First-principles data

r²SCAN+rVV10 predicts that PbSn2S13 (space group Cm) has a magnetic moment of 0.00 Bohr magnetons per atom.
r²SCAN gives trigonal Bi2 Cs1 Li1 Mg2 (space group P-3m1) a magnetic moment of 0.00 Bohr magnetons per atom.
r²SCAN gives tetragonal Ac1 B4 Ir4 (space group P42/n) a magnetic moment of 0.00 Bohr magnetons per atom.
r²SCAN predicts that NdRu3B2 (space group P6/mmm) (remark: 4f moments left out) has a magnetic moment of 0.00 Bohr magnetons per atom.
r²SCAN gives Ho5In3 (space group P4/mbm) (remark: 4f moments left out; the magnetic order is undecided) a magnetic moment of 0.09 Bohr magnetons per atom.
GGA-PBE gives monoclinic B3 Dy1 Re1 (space group P21/m) (remark: 4f moments left out) a magnetic moment of 0.00 Bohr magnetons per atom.
r²SCAN gives trigonal Ga1 H1 In1 La1 (space group P3m1) a magnetic moment of 0.00 Bohr magnetons per atom.
rev-vdW-DF2 predicts that cubic silicon disulfide (SiS2) (space group Pa-3) has a magnetic moment of 0.00 Bohr magnetons per atom.
GGA-PBE gives orthorhombic B1 Pd3 (space group Pnma) a magnetic moment of 0.00 Bohr magnetons per atom.
r²SCAN predicts that cubic As1 Ca1 Rh1 (space group P213) has a magnetic moment of 0.00 Bohr magnetons per atom.
r²SCAN gives monoclinic Cs2 Mg3 O10 Sn3 (space group C2/m) a magnetic moment of 0.00 Bohr magnetons per atom.
r²SCAN predicts that BaAgBi (space group P-6m2) has a magnetic moment of 0.00 Bohr magnetons per atom.
HSE gives rhombohedral Cd1 Fe1 O3 (space group R-3) a magnetic moment of 0.00 Bohr magnetons per atom.
r²SCAN+U gives tetragonal B1 F5 V1 (space group I-4) a magnetic moment of 0.00 Bohr magnetons per atom.
r²SCAN predicts that trigonal Ba1 Bi2 Ca2 (space group P-3m1) has a magnetic moment of 0.00 Bohr magnetons per atom.
GGA-PBEsol gives orthorhombic silver(I) nitrate (AgNO3) (space group Pnma) a magnetic moment of 0.00 Bohr magnetons per atom.
LDA predicts that hexagonal Na1 Pb3 (space group P63/mmc) has a magnetic moment of 0.00 Bohr magnetons per atom.
r²SCAN predicts that Pt2InSbS2 (space group P21) has a magnetic moment of 0.00 Bohr magnetons per atom.
GGA-PBE predicts that ThMnCuGe2 (space group P42/mmc) has a magnetic moment of 0.62 Bohr magnetons per atom.
PBE0 predicts that cubic SrHfO3 (space group Pm-3m) has a magnetic moment of 0.00 Bohr magnetons per atom.
r²SCAN+rVV10 predicts that rhombohedral Bi2 Ge5 Sn2 Te10 (space group R3m) has a magnetic moment of 0.00 Bohr magnetons per atom.
r²SCAN+rVV10 gives monoclinic N16 Se3 Si8 W4 (space group Pc) a magnetic moment of 0.00 Bohr magnetons per atom.
r²SCAN predicts that orthorhombic C1 Re1 Sm3 (space group Pmmm) (remark: 4f moments left out) has a magnetic moment of 0.00 Bohr magnetons per atom.
r²SCAN+U gives monoclinic Fe2 Lu1 O4 (space group Pm) a magnetic moment of 0.00 Bohr magnetons per atom. In the lab, Fe2 Lu1 O4 (charge-ordered layered rhombohedral-derived, R-3m) shows a saturation moment per atom of 0.4143 μB (magnetisation).
r²SCAN predicts that Fe3NiAs4 (space group Pm) has a magnetic moment of 0.23 Bohr magnetons per atom.
r²SCAN+rVV10 predicts that tetragonal K1 La1 O4 Tc1 (space group P4/nmm) has a magnetic moment of 0.00 Bohr magnetons per atom.
r²SCAN gives hexagonal Mn2 Sb3 V1 (space group P63/mcm) a magnetic moment of 1.65 Bohr magnetons per atom.
GGA-PBE predicts that Rb3Bi2Br9 (space group P-3m1) has a magnetic moment of 0.00 Bohr magnetons per atom.
GGA-PBE predicts that orthorhombic Al1 Cu1 Nb1 (space group Cmcm) has a magnetic moment of 0.00 Bohr magnetons per atom.
r²SCAN+rVV10 predicts that Cs2TiNbSe6 (space group Cm) has a magnetic moment of 0.00 Bohr magnetons per atom.
r²SCAN gives rhombohedral Al4 C5 Zr2 (space group R-3m) a magnetic moment of 0.00 Bohr magnetons per atom.
r²SCAN gives TiMn2Pt3Sb3 (space group Amm2) a magnetic moment of 0.00 Bohr magnetons per atom.